Computed values

compound  symmetry  case  theory  remark  result  experiment
In₃NP₂  P3m1, #156  (11-20) surface plane, 5.9 Å film  DFT (LDA)  -  VBM depth below vacuum 5.22 eV  -
RbGeCl3  P21/m  (100) surface, 16.4 Å film  HSE06@PBE  -  theoretical min. direct gap 4.715 eV  bulk RbGeCl3 (P21/m): optical gap 3.9 eV (powder, UV-visible absorption edge)
RuO2  P42/mnm  neutral O interstitial, 24-atom cell, Ru-rich  DFT-r2SCAN  -  formation energy 5.14 eV  -
ordered Ge₀.₅Si₀.₅O₂  P-42₁m, #113  (001) surface plane, 11.2 Å film  DFT-r2SCAN  doubtful: it includes the strain energy of another functional's geometry  specific surface energy 2.84 J m⁻²  -
sodium hydrogen fluoride (NaHF₂)  I4/mcm, #140  substitutional calcium on the sodium site, 1 in 8  DFT-PBEsol  -  unit-cell parameter a 5.270 Å; lattice parameter c 6.181 Å; mean dopant–neighbour distance over the 8 closest atoms 2.364 Å; per-atom volume change ΔV/V0 8.337 %  -
Ga3Te2Se  -  sheet  DFT-PBEsol  -  theoretical widest band gap in the vicinity of the Fermi level 1.543 eV; theoretical E_gap (HOMO-LUMO) 1.543 eV  -
ZrSiC₂  P3m1, #156  -  r2SCAN+SOC  doubtful: it includes the strain energy of another functional's geometry  E_f -0.17 eV/atom  -
platinum ditelluride (PtTe₂)  -  substitutional phosphorus on the tellurium site in a sheet, 4.17% P  PW91  -  VBM depth below vacuum 4.63 eV  -
niobia (Nb₂O₅)  Pmmn, #59  (010) surface plane, 19.3 Å film  DFT-PBEsol  -  average nearest-neighbor distance 1.864 Å; film thickness measured between the outermost atomic centers 17.41 Å; shortest nearest-neighbor distance 1.791 Å  -
ordered Cd₀.₄Hg₀.₂Zn₀.₄S  R3m, #160  (11-20) surface plane, 8.0 Å film  DFT (LDA)  -  VBM depth below vacuum 6.10 eV  -
AgAl₄  C2/m, #12  -  DFT (LDA)  -  DOS near EF (about ±0.2 eV) 0.347 states/eV per atom  -
PdNiBi₂  P-3m1, #164  (11-20) surface plane, 6.3 Å film  DFT-PBEsol  -  average nearest-neighbor distance 2.659 Å; film thickness measured between the outermost atomic centers 4.195 Å; shortest nearest-neighbor distance 2.584 Å  -
gallium(II) selenide (GaSe)  -  sheet  DFT-HSE06  -  theoretical widest band gap in the vicinity of the Fermi level 2.925 eV; theoretical E_gap (HOMO-LUMO) 2.925 eV  -
W2C  Pbcn  (001) surface, 7.8 Å film  DFT-PBEsol  -  average nearest-neighbor distance 2.075 Å; film thickness measured between the outermost atomic centers 6.351 Å; shortest nearest-neighbor distance 2.058 Å  -
ordered Ga₀.₈Al₀.₂P  I-4, #82  -  PBE+D3  -  conduction-band effective mass 0.33 m₀  -
Mn₂Fe₃  C2/m, #12  (001) surface plane, 8.8 Å film  MEAM (force field)  -  specific surface energy 2.06 J m⁻²  -
AlB2-type HfB2  P6/mmm  N substituting for B, under +1.6% of biaxial strain in the (0001) plane, 1 in 16  DFT-PBEsol  -  DOS near EF (about ±0.4 eV) 0.200 states/eV per atom  -
CuSnO2  P4mm  sheet, 1 layer  PBE+D3(BJ)  doubtful  DOS near EF (about ±0.2 eV) 0.249 states/eV per atom  -
cristobalite-like GeSe2  I-42d  -  PW91  -  theoretical bandgap 1.41 eV  GeSe2 (amorphous): optical gap 2.2 eV (optical absorption)
chalcopyrite AGS  I-42d, #122  (110) surface plane, 14.0 Å film  r2SCAN+D4  -  theoretical bandgap 2.06 eV  bulk AgGaS2 (I-42d): band gap 2.73 eV (direct)
In2SeS  Pmn21  (100) surface, 8.2 Å film  HSE06@PBE  -  theoretical min. direct gap 2.048 eV  -
ordered Mg₀.₅Hg₀.₅Se₀.₅Te₀.₅  R3m, #160  substitutional antimony on the selenium site, 1 in 7  r2SCAN+SOC  doubtful: it includes the strain energy of another functional's geometry  substitution energy 2.34 eV  -
Sr₂CuO₄  I4/mmm, #139  (001) surface plane, 12.1 Å film  DFT-PBE  doubtful  DOS near EF (about ±0.2 eV) 0.304 states/eV per atom  -
ordered Mg₀.₅Zn₀.₅O  Ama2, #40  (100) surface plane, 14.8 Å film  DFT-PBE  -  specific surface energy 1.28 J m⁻²  -
wurtzite CdS  P63mc  (11-20) surface, 8.3 Å film  HSE06@PBE  -  electron affinity 3.98 eV  CdS (P63mc): electron affinity 4.5 eV (approximate value)
InSb3Te6  R3m  I substituting for Te (site 2 of 6), 1 in 24  DFT-r2SCAN  doubtful: it includes the strain energy of another functional's geometry  substitution energy -0.04 eV  -
PbO  Pmn21  sheet, 2 layers  r2SCAN+D3(BJ)  -  conduction-band effective mass 0.30 m₀  -
α-cristobalite silicon dioxide  -  -  Vashishta (force field)  -  cell volume per atom 13.5 Å3/atom  volume 14.27 Å³/atom (296 K, diffraction)
ordered W₀.₇₅Mo₀.₂₅N  Cm, #8  -  DFT-PBE  -  unit-cell parameter a 7.622 Å; unit-cell edge length b 2.873 Å; lattice parameter c 7.642 Å  -
WTiO₄  P2₁/c, #14  (001) surface plane, 7.4 Å film  DFT-PBEsol  -  vacuum work function 4.23 eV  -
2H-tin(IV) sulfide  P-3m1, #164  sheet, 2 layers  PBEsol+D3(BJ)  -  electron affinity 5.17 eV  SnS2 (P-3m1): electron affinity 4.16 eV (single crystal, 300 K, slight surface contamination, possible band bending, XPS and IPES)
Si2C  Imm2  (100) surface, 8.1 Å film  DFT-PBEsol  -  electron affinity 5.02 eV  -